crystal, space group, system, experiment, theory, remark, theoretical band-gap energy [eV]
Ba₂O₆ScTa, "P4/mmm, tetragonal", -, "Ba2O6ScTa (Fm-3m): band gap 4.66 eV (powder, diffuse reflectance)", HISS, -, 3.22
Al₃Au₂NiSc₂Zr, "Amm2, orthorhombic", -, -, optB86b-vdW, -, 0.00
As₃CuGe₂(010) slab, "Cc, monoclinic", slab thickness = 11.9 Å, -, HSE, doubtful: so small a gap may close between the k-points, 0.07
Fe₃TaV₂(110) slab, "P4/mmm, tetragonal", slab thickness = 9.9 Å, -, GGA-PBEsol, -, 0.00